With MS0, we obtain for CdInGaGeN4 [I-4] (uniaxial strain ε = -3% along [100]) a volume of 13.1 Å³ per atom. With vdW-DF3-opt1, we obtain for SrAuSn2 [Cmcm] (uniaxial strain ε = -1% along [100]) a calculated band gap of 0.00 eV. Calculations on MgIn2SnAs4 [Fmm2] with HSE06 yield a lattice constant a of 8.618 Å, a lattice constant b of 8.620 Å, a lattice constant c of 12.06 Å, a density of 4.986 g/cm³ and a mean distance to the nearest neighbour of 2.622 Å. With PBEsol, we obtain for europium(II) iodide (EuI2) [Pnma] (remark: doubtful) a hole mass (harmonic mean over directions) of 5.601 m_e. With rVV10, we obtain for TaMo3S7Se [P3m1] a density of states within about 0.4 eV of the Fermi level of 0.203 states/eV per atom. With HSE06+D3, we obtain for BiSe2 [C2/m] (-3.6% uniaxial strain along [010]) a calculated band gap of 1.22 eV. Calculations on Hf5TaAg2 [P-4m2] (+2.4% uniaxial strain along [001]) with LDA yield a density of states within about 0.2 eV of the Fermi level of 0.975 states/eV per atom. With r2SCAN+D3(BJ)-ATM, we obtain for C4H6Cl10Ge4 [P-1] a volume of 19.6 Å³ per atom. With PBEsol, we obtain for InAl4AsSb4 [I-4] (at 1 GPa) a hole mass (harmonic mean over directions) of 0.180 m_e, a shear modulus (Hill average) of 28.78 GPa, a Young's modulus (Hill average) of 74.25 GPa, an elastic constant C11 of 91.13 GPa and an elastic constant C12 of 39.62 GPa. Calculations on CdSe [Fm-3m] (-1.5% uniaxial strain along [001]) with OFR2 yield a density of states within about 0.2 eV of the Fermi level of 0.250 states/eV per atom, a mean Fermi velocity of 3.583 10⁵ m/s, an energy relative to the unstrained cell of 1.958 meV/atom and a uniaxial stress, positive in tension of -1.717 GPa. With PBEsol, we obtain for Ti2Ni6B [Fm-3m] a volume of 11.0 Å³ per atom. With vdW-DF2, we obtain for bcc indium a bulk modulus of 17 GPa. Measurements on In (fct, I4/mmm) find a bulk modulus of 41.1 GPa. With rev-vdW-DF2, we obtain for Pt3TeS3Se2 [P3m1] ((0001) plane strained biaxially by -3%) a density of states within about 0.2 eV of the Fermi level of 0.195 states/eV per atom, an energy relative to the unstrained cell of 18.51 meV/atom and a mean in-plane stress, positive in tension of -4.838 GPa. Calculations on H4NI phase III with rev-vdW-DF2 yield a bulk modulus of 12 GPa. In experiments on H4NI (8-coordinate, Pm-3m), the bulk modulus is 18.8 GPa (8-coordinate polymorph). Calculations on BaAu2Al2 [P4/nmm] with PET-MAD-S 1.6 (machine-learned potential) yield a volume of 22.7 Å³ per atom. With PBEsol, we obtain for NbRu3 [I4/mmm] a formation energy of -0.07 eV per atom. With r2SCAN, we obtain for Ag2AuCu5 [Amm2] (at 5 GPa) a density of states within about 0.2 eV of the Fermi level of 0.265 states/eV per atom. Calculations on La2FeAlO6 [C2/m] with r2SCAN yield a net magnetic moment of 0.50 μB per atom. With PBEsol+D3, we obtain for InGa7Se7S [P3m1] (at 6 GPa) a mean electron effective mass of 0.32 electron masses. Calculations on W2Zr2Se3Te5 [P3m1] (at the lattice parameters of W2Mo2Se3Te5) with rev-vdW-DF2 yield a density of states within about 0.4 eV of the Fermi level of 0.517 states/eV per atom. Calculations on PbMgSSe [R3m] with PET-OMAD-S (machine-learned potential) yield a volume of 22.8 Å³ per atom. Calculations on C22H10Cl4N2 [P-1] (at 1.5 GPa) with r2SCAN+D3(BJ) yield a calculated band gap of 1.42 eV. Calculations on Cu2SnTe3 [Imm2] ((010) plane strained biaxially by +1.5%) with HISS yield a volume of 29.3 Å³ per atom. Calculations on InBiSe2 [Cm] with HISS+SOC (remark: doubtful: it includes the strain energy of another functional's geometry) yield an energy relative to the R3m order with 40% unlike pairs of -28.45 meV/atom. With r2SCAN, we obtain for BaPbHgO2Br2 [Cm] a volume of 25.3 Å³ per atom. With r2SCAN, we obtain for FeCo2Pb [Fm-3m] (at the lattice parameters of FeCo2Ga) a net magnetic moment of 1.46 μB per atom. With WC, we obtain for cubic scandium dodecaboride (at 6 GPa) a volume of 7.5 Å³ per atom. Experiment gives ScB12 (Fm-3m) at ambient pressure a volume of 7.80 Å³/atom (diffraction). With LDA, we obtain for LiLuNiPb [F-43m] (+1.5% biaxial strain parallel to (001), zero out-of-plane strain) (remark: doubtful: the gap is so narrow that the bands may be inverted) a mean electron effective mass of 0.63 electron masses. With SevenNet-0 (machine-learned potential), we obtain for CoRh4 [I4/m] a bulk modulus of 248 GPa. With r2SCAN, we obtain for Ba4Zn2PNAs2 [Pm] ((001) plane strained biaxially by -1.5%) a lattice constant a of 7.236 Å, a lattice constant b of 4.229 Å, a lattice constant c of 9.674 Å, a density of 5.116 g/cm³, a mean distance to the nearest neighbour of 2.491 Å and a shortest distance from N to its first shell of neighbours of 1.918 Å. With PET-MAD-S 1.6 (machine-learned potential), we obtain for Rh4AuMg3 [I4/mmm] a formation energy of -0.35 eV per atom. Calculations on LaAgAuGa2 [P4/nmm] with WC (remark: doubtful: it includes the strain energy of another functional's geometry) yield a formation energy of -0.52 eV per atom.